Crystal; Space group; System; Functional; Calculated lowest direct band-gap energy E_dir [eV]; experiment
β-Ga2O3; C2/m; (100) face, 18.2-Å-thick slab; HSE06@PBE; 3.656; bulk Ga2O3 (β, C2/m): smallest direct gap = 4.9 eV (ARPES)
ordered Cd0.5Zn0.5O; P3m1; (11-20) face, 3.4-Å-thick slab; PBE+D3(BJ); 1.563; -
α-PbO2-type SnO2; Pbcn; (100) face, 7.1-Å-thick slab; r²SCAN; 1.946; SnO2 (Pbcn): band gap = 3.79 eV (film, (100) face, optical transmittance)
HfSSe; C2/m; two-dimensional (2D) nanosheet, 3L; DFT-LDA; 0.508; -
CaLaAlO4; I4mm; (100) face, 7.4-Å-thick slab; GGA-PBEsol; 3.172; -
MgZnO2; R-3m; (11-20) surface, 7.6 Å film; PBE0@PBE; 3.251; MgZnO2 (alloy, P63mc): band gap = 4.5 eV (film)
ordered Sn0.5Ge0.5O2; Cmmm; -; SCAN; 1.560; -
Al5InN6; C2/m; (010) surface, 8.9 Å film; GGA-PBEsol; 0.265; -
rosiaite-type SrSb2O6; -; -; DFT-LDA; 3.047; -
YScO3; P21/m; -; HSE; 5.777; -
BeCdSn2P4; I-4; -; HSE06@PBE; 1.526; -
rock-salt SnSe; Fm-3m; (001) surface, 12.0 Å film; BLYP; 0.793; bulk SnSe (orthorhombic, Pnma): smallest direct gap = 1.2 eV (300 K)